Simulation summary

Compound; Symmetry; Case; Functional; Remark; Result; experiment
Au2In; #194; under an applied pressure of 5 GPa; r2SCAN meta-GGA; -; volume 18 Å³ per atom; -
ordered Ge0.5Si0.5C; #115; -; HSE06 hybrid DFT; -; theoretical smallest direct gap 2.653 eV; -
In2Hf2O7; #12; -; DFT (PBEsol); -; theoretical smallest direct gap 2.619 eV; -
NaAg3I4; #215; +1.5% biaxial strain parallel to (001), zero out-of-plane strain; HSE06@PBE; -; theoretical smallest direct gap 2.866 eV; -
FeIr6Au; #123; -; DFT (PBE); -; "density 19.98 g/cm³; mean distance to the nearest neighbour 2.692 Å; lattice constant a 3.878 Å; lattice constant c 7.772 Å; mean distance from the Au site to its 12 nearest neighbours 2.791 Å"; -
Na8Cu3Mn2O10; #8; -; PBE+U; -; formation energy -1.6 eV per atom; -
ordered Hf0.5Ti0.5N; #123; (001)-plane biaxial strain: +2%; revPBE; doubtful; energy relative to the unstrained cell 14.20 meV/atom; -
LaYLu2O6; #155; -; HSE06 hybrid DFT; -; theoretical band gap 5.5 eV; -
W4Ta3; #107; -; r2SCAN meta-GGA; -; density of states within about 0.2 eV of the Fermi level 0.706 states/eV per atom; -
HfSn3Se6S2; -; sheet, biaxial in-plane strain ε = -1.5%; r2SCAN meta-GGA; -; electron affinity 5.7 eV; -
half-Heusler NbFeBi; #216; -; r2SCAN+rVV10; -; hole mass (harmonic mean over directions) 0.949 m_e; -
RuWO5; #129; -; r2SCAN meta-GGA; doubtful: it includes the strain energy of another functional's geometry; energy relative to the I4mm order -44.30 meV/atom; -
Ag2Cu3InSn2; #6; (100)-plane biaxial strain: +2%; r2SCAN meta-GGA; -; "density of states within about 0.2 eV of the Fermi level 0.314 states/eV per atom; energy relative to the unstrained cell 4.263 meV/atom; mean in-plane stress, positive in tension 1.846 GPa"; -
Pb4Al2TaNbO12; #139; -; r2SCAN+rVV10; -; formation energy -2.4 eV per atom; -
CoSb6Se2; #189; -; DFT-LDA; -; lowest optical phonon at the zone centre (negative if imaginary) -100.0 cm⁻¹; -
stranskiite (CuZn2As2O8); -; -; DFT (PBEsol); -; largest spin moment on one atom 0.596 μB; -
ordered Ga0.5Al0.5N; #156; -; MACE-MPA-0 (machine-learned potential); -; energy relative to the R3m structure -4.06 meV/atom; -
CaGa2P2; #194; (0001)-plane biaxial strain: +2.4%; DFT (PBE); -; lowest optical phonon at the zone centre (negative if imaginary) 56.00 cm⁻¹; -
Cs2RbInF6; #225; uniaxial [111] strain of -4.5%, laterally clamped; DFT (PBEsol); -; "energy relative to the unstrained cell 6.300 meV/atom; uniaxial stress, positive in tension -2.281 GPa"; -
HfN; #194; (0001)-plane biaxial strain: -2%; PET-MAD-S 1.6 (machine-learned potential); -; "energy relative to the unstrained cell 16.08 meV/atom; mean in-plane stress, positive in tension -11.88 GPa"; -
δ-TaN; #225; -; SCAN; -; volume 11 Å³ per atom; TaN (P6/mmm): volume = 11.28 Å³/atom (diffraction)
willemite-II Si3N4; I-43d; -; PBE+D3(BJ); doubtful: it includes the strain energy of another functional's geometry; formation energy -1.3 eV per atom; Si3N4 (β, P63): formation enthalpy = -852 kJ/mol
BiSbO4; #65; uniaxial [010] strain of +2.4%, laterally clamped; DFT (PBE); -; theoretical band gap 0.9 eV; -
ZrMoS4; -; sheet, biaxial in-plane strain ε = +3.6%; GFN1-xTB (tight binding); -; theoretical band gap 0.2 eV; -